| Crystal | Space group | Method | Volume [Å³ per atom] | experimental value |
|---|---|---|---|---|
| Ni | Im-3m | CHGNet 0.3.0 (machine-learned potential) | 10.8 | Ni (Fm-3m): volume 10.94 Å³/atom (diffraction) |